Computed values

Formula  Space group  Method  Result  experiment
wurtzstannite copper zinc silicon selenide  -  DD-RSH-CAM with spin-orbit coupling  calculated band gap 2.3 eV  band gap = 2.2 eV (wurtz-stannite, 300 K, indirect)
La2NiMnO6  P63/mmc  r²SCAN+rVV10  largest atomic moment 3.41 μB; magnetisation 0.48 T; size of the spin polarisation at Fermi level 100 %; lead of parallel spins over the best other order 71 meV per magnetic atom  La2NiMnO6 (P21/c): saturation moment per atom = 0.42 μB (polycrystal, magnetization at 5 K); La2NiMnO6 (double perovskite): ordered moment = 3 μB (ceramic, for Mn, neutron diffraction)